DFT-PBEsol gives Ge substituting for Al in Zn3Al (I4/mmm) (1 in 8) a substitutional energy of 0.32 eV.
DFT (r2SCAN) gives cerium-site potassium in hexagonal CeNi2Al3 (P6/mmm, hexagonal) (substitution level 1/6) a density of electronic states g(E) within roughly 0.4 eV on either side of the Fermi level of 1.222 states/eV per atom.
r2SCAN+SOC predicts that monoclinic Ca3Pd2As4 (C2/m, monoclinic) has a ΔE_f of -1.01 eV/atom.
B3LYP gives cadmium-site silver in orthorhombic CdZnO2 (Pna21, orthorhombic) (substitution level 1/8) a calculated largest gap near E_F of 1.382 eV, a calculated gap between the highest occupied and lowest unoccupied levels of 1.382 eV, a total spin magnetic moment of the cell of 1 μ_B and a maximum spin magnetic moment on a single atom of 0.368 μ_B.
hybrid DFT (HSE06) gives sinoite (disilicon dinitride oxide) an a-axis length of 8.888 angstrom, a b lattice parameter of 5.507 angstrom and a c of 4.858 angstrom. Measurements on it find a = 8.843, b = 5.473, c = 4.835 Å (diffraction, on the paper's own axes).
DFT (r2SCAN) predicts that a (010)-oriented monoclinic Zr2TiRuN4 surface (P21/m, monoclinic) (6.4 Å thick film) has a surface energy γ of 2.40 J/m^2.
DFT-PBEsol gives a neutral B interstitial in Sc6ZnIn (P4/mmm) (32-atom cell, from the pure elements) (remark: doubtful: the cell, or its vacuum, may be too small for this result) a defect formation enthalpy ΔH_f of 0.02 eV.
SOGGA predicts that a neutral niobium antisite on the tantalum site in cubic TaNb6In (Pm-3, cubic) (32-atom host supercell) has a density of electronic states g(E) within roughly 0.4 eV on either side of the Fermi level of 0.991 states/eV per atom.
MACE-MPA-0 (machine-learned potential) gives orthorhombic Sc6Ru3Ir2 (Immm, orthorhombic) a S-wave velocity of the polycrystalline material of 2.604 km s⁻¹ and a Debye temperature (elastic) of 331.4 K.
SCAN predicts that tetragonal Na2MnSiSe4 (P-4, tetragonal) has a maximum spin magnetic moment on a single atom of 4.368 μ_B.
HISS gives the (100) surface of IrCo7Ni2 (C2/m) (6.2 Å film) (remark: doubtful) a vacuum work function of 4.55 eV.
rev-vdW-DF2 gives monoclinic ZrSn3TeS7 (Pm, monoclinic) a ΔE_f of -0.71 eV/atom.
DFT (r2SCAN) predicts that the (110) surface of Ta5Mo4Ni (P4/mmm) (6.8 Å film) has a density of electronic states g(E) within roughly 0.2 eV on either side of the Fermi level of 0.952 states/eV per atom.
DFT-PBEsol predicts that a neutral palladium vacancy (site 2 of 5) in tetragonal HfMnPd14 (P4/mmm, tetragonal) (32-atom host supercell) has an average outward relaxation of the first-neighbor shell around the defect of -0.024 angstrom and a maximum host-atom displacement of 0.034 angstrom.
rev-vdW-DF2 predicts that a (11-20)-oriented hexagonal TiZnGa surface (P-6m2, hexagonal) (8.4 Å thick film) (remark: doubtful: it includes the strain energy of another functional's geometry) has a surface energy γ of 1.53 J/m^2.
r2SCAN+D3(BJ) predicts that a sheet of Hf2ZrSe6 (C2/m) (2 layers) (remark: doubtful) has an electron effective mass of 0.40 mₑ.